Simulation summary

crystal & space group & functional & incompressibility [GPa] & measured \\
\hline
Ce3GaC & Pm-3m & r²SCAN & 61 & - \\
orthorhombic HfTi$_{2}$Ge & #63 & PBEsol & 135 & - \\
monoclinic As$_{4}$Se$_{4}$ & #14 & r2SCAN+D4 & 12 & - \\
BaRhAl4 & Pmma & r²SCAN & 58 & - \\
B2 BaS & - & r2SCAN+rVV10 & 52 & bulk modulus 21.4 GPa (8-coordinate, high-pressure phase) \\
monoclinic LaAg(IO$_{3}$)$_{4}$ & #9 & r2SCAN+rVV10 & 46 & - \\
α-SnS & #62 & r2SCAN+rVV10 & 32 & bulk modulus 36.6 GPa (synchrotron powder XRD under pressure) \\
tetragonal MgGa$_{2}$SnN$_{4}$ & #121 & r2SCAN+rVV10 & 166 & - \\
orthorhombic AlVMoO$_{7}$ & #62 & r²SCAN & 88 & - \\
In2Ga4O9 & C2/m & PBEsol & 151 & - \\
La8Zn7C8Sb & Cm & r²SCAN & 67 & - \\
rhombohedral MgZr(SO$_{4}$)$_{3}$ & #148 & r2SCAN+rVV10 & 35 & - \\